Within DFT (PBE), Cs2Rb2Cl3Br (P4mm) is found to have an elastic stiffness coefficient c33 of 33.95 GPa and an elastic stiffness coefficient c44 of 3.64 GPa. SiO2 (P6222) was studied in PET-OMat-S (machine-learned potential), where its volume equals 14.0 Å³ per atom. In the lab, it shows a volume of 13.23 Å³/atom (diffraction). Within DFT (PBE), ordered Sc0.8Ga0.2N (I4/mmm) is found to have a density of 4.714 g cm⁻³, a ⟨d_NN⟩ of 2.201 Å, a length of lattice vector a of 3.176 Å, a unit-cell parameter c of 22.32 Å and an avg. NN distance at the Ga site (6 neighbors) of 2.223 Å. rock-salt SrTe (-0.8% (001) biaxial strain) was studied in DFT (r2SCAN), where its hole conductivity effective mass (directional harmonic mean) equals 0.378 m₀, its total energy per atom referenced to zero strain equals 1.539 meV atom⁻¹ and its half-trace of the in-plane stress tensor (compression negative) equals -0.764 GPa. Within DFT-LDA, ordered Ta0.5Nb0.5P (Imm2) is found to have a volume of 15.3 Å³ per atom. AuAgSc2 (Fm-3m) was studied in MACE-MPA-0 (machine-learned potential), where its compression modulus equals 78 GPa. SrScCuS3 (Cmcm) was studied in DFT (PBE), where its CBM effective mass equals 0.78 m₀. Within revPBE, BeCd2HgS4 (Pm) (remark: doubtful; without LO-TO splitting) is found to have a highest phonon wavenumber at q = 0 (without LO–TO splitting) of 570 cm-1.